Calculated properties

Al2Pd (No. 225), biaxial ε∥ = -1.5%, (110) plane by r2SCAN meta-GGA → DOS near EF (about ±0.2 eV) 0.365 states/eV per atom, average Fermi velocity 11.04 10⁵ m/s, energy relative to the unstrained structure 3.864 meV atom⁻¹, avg. in-plane stress (+ = tension) -2.678 GPa
C14 Laves phase Cr2Ti, at 9 GPa by r2SCAN meta-GGA → cell volume per atom 13 Å³/atom [observed: Cr2Ti (P63/mmc) at ambient pressure: volume = 14.05 Å³/atom (diffraction)]
LaAgTiO4 (P4/nmm), at 6 GPa by DFT (PBEsol) → electron band mass 0.64 m_e
SnSi7C2 (No. 8), biaxial ε∥ = +1.6%, (001) plane by MACE-MPA-0 (machine-learned potential) → cell volume per atom 18 Å³/atom
InSc6YN8 (No. 12) by SevenNet-0 (machine-learned potential) → ΔHf -1.6 eV/atom
VCsN2 (No. 227) by r2SCAN meta-GGA → compression modulus 116 GPa
Pt2S3Te (C2/m) by r2SCAN+D3(BJ) → ΔHf -0.4 eV/atom
cubic potassium chlorostannate (No. 225), -2.25% [110] uniaxial strain by DFT (PBEsol) → computed band gap Eg 2.3 eV
zinc-blende cadmium(II) sulfide (No. 216), applied [110]–[001] shear of +0.75% by HSE06 hybrid DFT → electron band mass 0.17 m_e [observed: unstrained CdS (wurtzite, P63mc): electron mass = 0.21 m_e (300 K)]
Sn6PdCo (No. 148) by r2SCAN meta-GGA → frequency of the lowest Γ-point optical mode (negative values denote imaginary frequencies) 23.18 cm⁻¹
Ca6SO2Cl6 (No. 162) by vdW-DF-cx → harmonic mean of the directional hole effective masses 1.157 m_e
Mn2CoAl (F-43m), -0.75% biaxial strain in the (110) plane by r2SCAN meta-GGA → cell volume per atom 13 Å³/atom